Calculated properties

With DFT (r2SCAN), we obtain for L12 Pt₃Ge an average volume per atom of 15.2 Å³/atom.
Calculations on ordered SnSe₀.₂Te₀.₈ (No. 139) with PET-OMAD-S (machine-learned potential) yield a lowest optical phonon frequency at Γ (imaginary shown as negative) of -56.34 1/cm.
With DFT (LDA), we obtain for MnPtAs (No. 189) (spins ferromagnetic) a magnetization M of 1.23 Bohr magnetons per atom.
With DFT-PBE, we obtain for rock-salt SnSe (Fm-3m) (-1.5% uniaxial strain along [001]) a lowest optical phonon frequency at Γ (imaginary shown as negative) of -27.28 1/cm.
Calculations on TiTaO₄ (No. 115) with DFT-PBEsol yield an average volume per atom of 10.1 Å³/atom.
With DFT-PBEsol, we obtain for TiVO₄ (No. 31) (on the lattice of TiMnO4) an average nearest-neighbor distance ⟨dNN⟩ of 1.847 Å and an avg. NN distance at the V site (6 neighbors) of 1.928 Å.
Calculations on BaSrHfTiO₆ (No. 129) with DFT-PBEsol yield a calculated energy gap of 1.85 eV.
With BLYP, we obtain for NiAs-type magnesium telluride (No. 194) (-2% biaxial strain in the (10-10) plane) a calculated minimum direct band gap of 1.527 eV. In experiments on unstrained MgTe (zincblende, F-43m), the band gap is 3.4 eV (direct, low temperature).
With DFT-PBE, we obtain for InAlPSb (No. 160) an average volume per atom of 28.0 Å³/atom.
With DFT-PBE, we obtain for CoIn2 (C2/c) (remark: doubtful) a density of states N(E) averaged over approximately EF ± 0.4 eV of 0.815 states/eV per atom.
With DFT-PBEsol, we obtain for WMo₅ (No. 10) (-1.5% uniaxial strain along [100], other dimensions held) an average nearest-neighbor distance ⟨dNN⟩ of 2.676 Å, a distance from molybdenum to the closest atom in its first coordination shell of 2.676 Å and a largest Mo–ligand distance in the first coordination shell of 2.716 Å.
Calculations on AsGaAl₂N₄ (No. 6) with MACE-MPA-0 (machine-learned potential) yield an average volume per atom of 12.2 Å³/atom.
Calculations on TaIrCoNi (Pmmm) with TPSS yield a magnetization M of 0.19 Bohr magnetons per atom.
With DFT-PBE, we obtain for rock-salt scandium arsenide (No. 225) a density of states N(E) averaged over approximately EF ± 0.2 eV of 0.136 states/eV per atom, a Voigt–Reuss–Hill shear modulus of 54.22 GPa, a Hill Young's modulus EH of 134.4 GPa, an elastic stiffness c11 of 192.3 GPa, an elastic stiffness c12 of 32.62 GPa and an elastic stiffness c44 of 41.65 GPa.
Calculations on In₂NSb (No. 115) with vdW-DF-cx (remark: without LO-TO splitting) yield an ω_max(Γ) of 381 1/cm.
With DFT-PBEsol, we obtain for W₂MoSi₆ (No. 69) (remark: doubtful) a density of states N(E) averaged over approximately EF ± 0.2 eV of 0.084 states/eV per atom.
Calculations on Pb₂Pd₃Al (No. 166) with PET-MAD-S 1.6 (machine-learned potential) yield an elastic stiffness c44 of 12.34 GPa.
With DFT (LDA), we obtain for ordered Ge₀.₂₅Si₀.₇₅ (No. 25) (at 1 GPa) a directionally averaged hole effective mass (harmonic mean) of 0.183 m_e.
With DFT-PBEsol, we obtain for alpha-sodium molybdate (+0.5% uniaxial strain along [001]) a directionally averaged hole effective mass (harmonic mean) of 6.234 m_e, a strain energy per atom of 0.035 meV per atom and a stress along the uniaxial loading direction (positive for tension) of 0.422 GPa.
Calculations on SnGeSe2 (Cmc21) (+1.6% biaxial strain in the (100) plane) with DFT (LDA) yield a calculated energy gap of 0.30 eV.
Calculations on Ta3V3Sb2 (Pmm2) with DFT (r2SCAN) (remark: doubtful) yield a density of states N(E) averaged over approximately EF ± 0.2 eV of 0.416 states/eV per atom.
Calculations on Cd₂HgSe₃ (No. 44) with DFT-PBE (remark: doubtful) yield a Voigt–Reuss–Hill shear modulus of 12.67 GPa, a Hill Young's modulus EH of 34.69 GPa, an isotropic Poisson ratio (VRH) of 0.369, a polycrystalline longitudinal elastic wave velocity vl of 3.167 km/s, a polycrystalline transverse sound velocity of 1.444 km/s and a θD^el of 155.7 K.
Calculations on Co₂NiSi₆ (No. 164) (+2.4% biaxial strain in the (11-20) plane, other dimensions held) with GFN1-xTB (tight binding) yield a strain energy per atom of 14.19 meV per atom and an average in-plane stress (tensile positive) of 6.112 GPa.
Calculations on nickel (Ni) (No. 139) with DFT-PBE (remark: doubtful) yield a density of states N(E) averaged over approximately EF ± 0.4 eV of 1.996 states/eV per atom.
With DFT (LDA), we obtain for Cd₂HgTe₃ (No. 20) (remark: doubtful: it includes the strain energy of another functional's geometry) an E − E(I4̄m2 ordering) of 0.337 meV per atom.
Calculations on InSbSe₃ (No. 160) (+1.5% biaxial strain in the (0001) plane) with GW (G0W0@PBE) yield a calculated minimum direct band gap of 0.842 eV. As measured, unstrained InSbSe3 (Pnma) has a band gap of 0.92 eV (optical measurement).
Calculations on AgH₄SbO₄ (No. 10) with SevenNet-l3i5+D3(BJ) (machine-learned potential) yield a formation enthalpy of -0.82 eV per atom.
With DFT-PBE, we obtain for a nanosheet of Hf₃S₄Se₂ (+1.5% biaxial strain in its plane) a calculated minimum direct band gap of 1.240 eV.
Calculations on AuGaSeTe (P-6m2) (at 1 GPa) with PBE+D3(BJ) yield a density of states N(E) averaged over approximately EF ± 0.2 eV of 0.398 states/eV per atom.
With DFT (r2SCAN), we obtain for Y₂Re₄SiGeC₂ (No. 38) (-1.2% biaxial strain in the (001) plane) an average volume per atom of 15.6 Å³/atom.
Calculations on Zr₄RuPt₃Si₄ (No. 6) (+2% uniaxial strain along [010]) with DFT-PBE yield a density of states N(E) averaged over approximately EF ± 0.4 eV of 0.528 states/eV per atom, a strain energy per atom of 3.945 meV per atom and a stress along the uniaxial loading direction (positive for tension) of 3.760 GPa.
Calculations on L21 Co₂FeSi with MACE-MPA-0 (machine-learned potential) yield a Voigt–Reuss–Hill shear modulus of 82.98 GPa, a Hill Young's modulus EH of 222.5 GPa, an elastic stiffness c11 of 276.4 GPa, an elastic stiffness c12 of 210.9 GPa, an elastic stiffness c44 of 151.7 GPa and an isotropic Poisson ratio (VRH) of 0.341.